Computed values

[DFT (LDA)] MgIn7 [Fm-3m], neutral In vacancy (next to 10 In and 2 Mg), 32-atom cell, Mg-rich (remark: doubtful: it includes the strain energy of another functional's geometry): energy of formation = 0.42 eV
[WC] intermetallic SrCa2Au3 [P4/mmm], (101) slab, 3.4 Å thick: surface energy = 1.15 J/m²
[HISS] intermetallic Mg4ZnIn5 [P-1], neutral In vacancy (V_In) (next to 4 In, 7 Mg and 1 Zn), periodic cell with 30 atoms: mean density of states in a window of roughly ±0.4 eV centred on E_F = 0.328 states/eV per atom
[SG4] intermetallic Ni5Sn7 [I4mm], Bi-on-Sn substitution (Bi_Sn) (site 3 of 3), 1-in-21 replacement (remark: doubtful: it includes the strain energy of another functional's geometry): ΔE_sub = 0.92 eV
[optB88-vdW] gold silver indium antimonide (Au2AgInSb) [P3m1], neutral Ag-on-Sb antisite defect (Ag_Sb), pure-element reservoirs, 30-atom supercell (remark: doubtful: it includes the strain energy of another functional's geometry): energy of formation = -0.02 eV
[DFT-HSE06] NaGeP [P63mc], (10-10) surface, 12.5 Å film: calculated band gap = 0.50 eV
[r²SCAN+rVV10] barium manganese oxide (Ba2MnO3) [C2/c], Sr-on-Ba substitution (Sr_Ba) (site 2 of 2), 1-in-8 replacement (remark: not the ground state; doubtful: it includes the strain energy of another functional's geometry): ΔE_sub = -0.01 eV
[DFT-HSE06] chalcopyrite silver aluminum diselenide, In-on-Al substitution (In_Al), 1-in-10 replacement: calculated max. energy gap near E_F = 2.136 eV, calculated HOMO-LUMO gap = 2.136 eV; vs measured: undoped AgAlSe2 (chalcopyrite, I-42d): band gap = 2.55 eV
[DFT-r2SCAN] Pb6Te3SeBr4 [P1]: average distance between Se and its 5 nearest neighbours = 3.054 Å
[LDA (VWN)] L12 Ni3Ge: mean density of states in a window of roughly ±0.4 eV centred on E_F = 0.694 states/eV per atom
[DFT-HSE06] francium copper fluoride (Fr2CuF5) [P4/mmm], neutral Fr vacancy (V_Fr), pure-element reservoirs, 32-atom supercell (remark: doubtful: it includes the strain energy of another functional's geometry): energy of formation = 7.26 eV
[r²SCAN+SOC] Zr2TaS6, sheet: work function φ = 5.26 eV
[DFT-HSE06] orthorhombic tungsten diphosphide, (100) slab, 7.9 Å thick: calculated band gap = 0.00 eV; vs measured: bulk WP2 (Cmc21): band gap = 0 eV (a metal, no gap)
[r²SCAN+D3(BJ)] Nb2RuSi2 [C2/m], neutral Si vacancy, 30-atom cell: calculated HOMO-LUMO gap = 0.000 eV
[HISS] zinc tantalum nitride (Zn2TaN3) [Cmc2_1], (100) slab, 14.6 Å thick (remark: doubtful: it includes the strain energy of another functional's geometry): surface energy = 1.07 J/m²
[N12] MoGeSi [Fmm2]: mean density of states in a window of roughly ±0.4 eV centred on E_F = 0.179 states/eV per atom
[G0W0+BSE] Ge2TiSiO8 [Pmmm]: lowest direct exciton binding energy = 0.510 eV, refractive index at 589 nm including excitonic effects = 2.037
[DFT-r2SCAN] calcium indium titanium oxide (CaIn2TiO6) [R3]: lattice constant a = 5.449 Å, unit cell dimension c = 14.53 Å
[DFT-PBEsol] Pt2SnGeSe2 [P21]: cell volume per atom = 19.4 Å^3/atom
[r²SCAN+rVV10] intermetallic V4Cr [R-3m], (10-11) slab, 13.8 Å thick: work function φ = 3.83 eV
[PET-OMat-S (machine-learned potential)] Rh2PbSnBa2Ge4 [Amm2]: cell volume per atom = 24.1 Å^3/atom
[r²SCAN+D3(BJ)] Nb2Ti4CN5 [C2/m], (100) slab, 4.5 Å thick (remark: doubtful: it includes the strain energy of another functional's geometry): surface energy = 3.25 J/m²
[DFT-r2SCAN] LiCuIn2Se4 [I-42m], neutral In vacancy, 32-atom cell: total magnetic moment per cell = 2.956 Bohr magnetons, largest atomic spin magnetic moment = 0.236 Bohr magnetons
[DFT-r2SCAN] Sn3Zr2S3Se7 [Cm], atomically thin sheet, number of layers: 1 (remark: doubtful): E_vac − E_CBM = 5.88 eV
[DFT-r2SCAN] BeCN2 [I-42d], (110) slab, 10.9 Å thick: E_vac − E_CBM = 2.02 eV
[DFT-PBEsol] Ti4C3Bi [P6_3/mmc]: mean density of states in a window of roughly ±0.4 eV centred on E_F = 0.469 states/eV per atom
[PET-OMat-S (machine-learned potential)] MnFe [P-6m2], (11-20) surface, 4.9 Å film (remark: doubtful): surface energy = 2.74 J/m²
[DFT-HSE06] ScGeBiTe4 [R3m] (remark: doubtful: it includes the strain energy of another functional's geometry): formation energy = -0.59 eV per atom
[DFT-PBEsol] RhCoCuAl3 [Amm2], (010) surface, 8.3 Å film: mean density of states in a window of roughly ±0.2 eV centred on E_F = 0.414 states/eV per atom
[r²SCAN+rVV10] magnesium metagermanate [P2_1/m], atomically thin sheet, number of layers: 1: IP = 8.34 eV
[DFT-HSE06] intermetallic Rh5CoAl4 [P4/mmm], (110) slab, 6.3 Å thick: net magnetization = 0.32 μB/atom
[HSE12s] AgIn, (100) film, about 13 Å thick (on the ordered crystal's own axes), with Sn for the outermost In: calculated band gap = 0.00 eV